Computed values

## alpha-quartz BeF2 (P3121)
r2SCAN results
cell volume per atom: 10.8 Å³/atom
observed: volume = 11.21 Å³/atom (100 K, diffraction)

## Ca2Pt4AlSi3 (C222), no spin
r2SCAN results
cell volume per atom: 17.6 Å³/atom

## La₃Sn₂O (Pnma, no. 62)
r2SCAN results
cell volume per atom: 30.9 Å³/atom

## iridarsenite (IrAs2) (P21/c)
r2SCAN results
cell volume per atom: 17.6 Å³/atom
observed: volume = 17.34 Å³/atom (diffraction)

## Ba₂Ag₂Te₃ (R-3m, no. 166)
r2SCAN+rVV10 results
cell volume per atom: 34.2 Å³/atom

## SiBr₂Cl₂ (P2₁/c, no. 14)
r2SCAN+rVV10 results
cell volume per atom: 30.6 Å³/atom

## Sr₅Mo₂N₇ (P-1, no. 2)
r2SCAN results
cell volume per atom: 17.9 Å³/atom
observed: volume = 17.53 Å³/atom (diffraction)

## HfPtSi (Pnma, no. 62)
r2SCAN results
cell volume per atom: 16.0 Å³/atom
observed: volume = 15.91 Å³/atom (diffraction)

## TlAgO₂ (R-3m, no. 166)
HSE06 results
cell volume per atom: 16.2 Å³/atom

## NdMgCu₄ (F-43m, no. 216)
r2SCAN results
cell volume per atom: 16.0 Å³/atom

## LiGe₃AsTe₅ (R3m, no. 160)
r2SCAN+rVV10 results
cell volume per atom: 26.2 Å³/atom

## Pd₂BiTe (P-6m2, no. 187)
r2SCAN results
cell volume per atom: 22.2 Å³/atom